DFT results

compound & symmetry & case & method & atomic volume [Å3/atom] & expt. \\
\hline
orthorhombic Ga1 Sn1 Sr2 & Amm2 & - & DFT-PBEsol & 31.9 & - \\
rhombohedral germanium telluride & - & -1% uniaxial strain along [1-100] & MACE-MPA-0 (machine-learned potential) & 28.5 & unstrained GeTe (Fm-3m): volume = 26.81 Å³/atom (diffraction) \\
Ca2InSbO6 & C2/m & - & DFT-r2SCAN & 12.6 & - \\
tetragonal Al1 As1 Ga2 P2 & I$\bar{4}$m2 & - & GFN1-xTB (tight binding) & 22.5 & - \\
Zr2AgAl3 & R-3m & - & GAM & 17.9 & - \\
Sr2LaNbO6 & I4/m & - & DFT-HSE06 & 15.1 & - \\
monoclinic I4 K1 Rb2 Tl1 & P2/m & -2.4% uniaxial strain along [100] & rev-vdW-DF2 & 46.5 & - \\
CaMg3P2N6 & P1 & - & PET-OMat-S (machine-learned potential) & 11.8 & - \\
SrCaSc2Sb2O2 & Pmm2 & - & DFT-r2SCAN & 24.5 & - \\
tetragonal Mg1 N1 O1 Sc1 & P4/mmm & at 5 GPa & DFT (LDA) & 9.9 & - \\
Sr3Ag2Mg2P4 & P-3m1 & +2% biaxial strain in the (10-10) plane & PET-OMAD-S (machine-learned potential) & 23.3 & - \\
cubic Mg1 Ni2 Zr1 & Fm$\bar{3}$m & - & DFT (LDA) & 14.2 & - \\